Computed values

NiTaZn (space group P63/mmc) by DFT-r2SCAN → electron-phonon resistivity at 300 K 33 μΩ·cm
As3Be2PSi2 (space group C2) by DFT-r2SCAN → avg. distance from P to its 4 NNs 2.227 angstrom, avg. distance from As to its 4 NNs 2.305 angstrom
Be (space group P63/mmc) by PBEsol+D3(BJ) → mean density of states in a window of roughly ±0.2 eV centred on E_F 0.068 states/eV per atom, intraband plasma frequency ω_p (isotropic average) 5.839 eV, unscreened plasma energy in the basal plane 6.251 eV, free-carrier plasma energy in the c direction 4.913 eV, orientationally averaged ρλ figure of merit 18.36 10⁻¹⁶ Ω m², product of resistivity and electron mean free path in the ab plane 16.43 10⁻¹⁶ Ω m²
Si3Sn (space group Pmmn), [010] axis strained uniaxially by -3% by DFT-HSE06 → calculated bandgap 0.9 eV
Cu2InLaO4 (space group P-3m1) by DFT-HSE06 → calculated E_g (direct) 2.399 eV
Mg3Cu2ZnSi2 (space group P3m1), on the lattice of Mg3Ir2ZnSi2 by HISS+SOC → calculated bandgap 0.0 eV
VZn7 (space group Fm-3m) by PET-OMat-S (machine-learned potential) → average volume per atom 15 Å3/atom
BiTe2Ti (space group P-6m2) by DFT (LDA) → wavenumber of the lowest-lying optical phonon at the Brillouin zone centre (negative if imaginary) 33.76 cm-1
AuCuZn4 (space group C2/m) by DFT-PBEsol → B_0 125 GPa
Ge3In2O12Rb2Si (space group P1) by DFT-r2SCAN → conduction-band effective mass 0.35 m_0
Ca2ScNbO6 (space group Fm-3m) by RS-DDH → calculated E_g (direct) 4.852 eV
Co2P2Y (space group I4/mmm) by DFT-PBEsol → average volume per atom 13 Å3/atom
CdCl6RbY (space group P312) by DFT-PBEsol → average volume per atom 32 Å3/atom
HfMg2N4Zr (space group P2/m), under biaxial strain of +3.6% in the (010) plane, other dimensions fixed by DFT-r2SCAN → avg. NN distance r_NN 2.259 angstrom, shortest Zr–X distance (X in the first shell) 2.241 angstrom, longest Zr–X distance (X = first-shell neighbor) 2.275 angstrom
AgAlSnTe4 (space group I-4) by DFT-PBEsol → elastic Debye temperature θ_D 170.1 K
Cd2Pb4S3Se3 (space group C2/m), [010] axis strained uniaxially by +1.5% by DFT-PBEsol (remark: without LO-TO splitting) → highest phonon wavenumber at q = 0 (without LO–TO splitting) 206 cm-1
Au2Ti (space group I4/mmm), (100) in-plane biaxial strain of -1.2% by r2SCAN+D3(BJ) → mean density of states in a window of roughly ±0.2 eV centred on E_F 0.459 states/eV per atom, average Fermi velocity 3.152 10⁵ m/s, spin polarization around the Fermi energy 42.21 %, largest local spin magnetic moment μ_spin 0.454 μ_B
CdMg2O4Zn (space group Pmmm) by optB88-vdW → direction-averaged hole mass m_h (harmonic mean) 0.850 m_0
SeTeZn2 (space group P3m1) by DFT-PBEsol → wavenumber of the lowest-lying optical phonon at the Brillouin zone centre (negative if imaginary) 27.74 cm-1
half-Heusler HfPdSn (space group F-43m) by DFT-r2SCAN → calculated E_g (direct) 1.580 eV
K2TlVSe4 (space group I-42m) by DFT-r2SCAN → a-axis lattice constant 7.942 angstrom, unit cell dimension c 7.767 angstrom, mass per unit volume 4.403 g/cm3, avg. NN distance r_NN 2.638 angstrom, shortest K–X distance (X in the first shell) 3.279 angstrom, longest K–X distance (X = first-shell neighbor) 3.279 angstrom
potassium dititanate (space group C2/m) by DD-r2SCANH → calculated bandgap 6.6 eV
GeLa2Zn3 (space group Pmm2) by DFT (LDA) → mean density of states in a window of roughly ±0.2 eV centred on E_F 0.965 states/eV per atom
HgS5Zn4 (space group I-4m2) by DFT-HSE06 → ΔE_f -0.8 eV/atom
Ba3BiO (space group Pm-3m) by DFT-r2SCAN → average volume per atom 32 Å3/atom
Au2BiCs4Sb (space group Amm2) by PET-OMat-S (machine-learned potential) → ΔE_f -0.5 eV/atom
OTi3 (space group R-3c) by DFT (LDA) → average volume per atom 13 Å3/atom [measured: OTi3 (P-31c): volume = 13.72 Å³/atom (diffraction)]
AgInIrMg (space group F-43m) by DFT-r2SCAN → electron-phonon coupling constant λ 0.349, electronic MFP λ_e (T = 300 K) 14.05 nm
Al3N4Ti (space group Pm-3m) by PBEsol+DMFT → long-time d-shell moment in the paramagnet (maximum over sites) 0.182 μ_B, largest instantaneous d-shell moment m_inst 1.447 μ_B, quasiparticle mass enhancement factor m*/m_b 1.338
GaLi2Mg2O6Tl (space group C2) by DFT-HSE06 → average Tl-site bond length (6 nearest neighbors) 2.226 angstrom
Cd3Hg2S5 (space group R3m), [0001] axis strained uniaxially by -1% by CAM-B3LYP → calculated bandgap 3.6 eV
TaCo (space group Cmcm) by MACE-MPA-0 (machine-learned potential) → average volume per atom 14 Å3/atom